formula; symmetry; method; result; observed
2H-chromium diselenide; -; r2SCAN+rVV10; electron effective mass 1.30 m0; -
TbAg3(CN)6·3H2O; P63/mcm, No. 193; r2SCAN+rVV10; V/N 13.0 Å^3/atom; volume 14.15 Å³/atom (290 K, diffraction)
La2Pd3PtZn4; P-4m2, No. 115; r2SCAN; "Pd–Zn nearest-neighbor distance 2.51 Å; Pt–Zn nearest-neighbor distance 2.53 Å; La–Zn nearest-neighbor distance 3.26 Å"; -
YSc3Cu8; P3m1, No. 156; r2SCAN; calculated band gap Eg 0.00 eV; -
BaMgPF; P4/nmm, No. 129; HSE06; calculated band gap Eg 2.46 eV; -
Cs2RbF3; I4/mmm; r2SCAN; "electron DOS mass mde 0.45 m0; effective density of states in the conduction band at 300 K 7.5e+18 cm^-3; energy of the next conduction band above the lowest one 0.47 eV; hole effective mass mh* 2.2 m0; valence-band density-of-states effective mass 7.2 m0; NV (300 K) 4.9e+20 cm^-3"; -
Mg2GaTaN4; Pmn21, No. 31; HSE06; calculated band gap Eg 4.34 eV; -
β-lithium aluminium hydride; -; r2SCAN+rVV10 shifted to the HSE06 gap; "ordinary refractive index at 589 nm 1.95; refractive index along the c axis at 589 nm 1.99"; -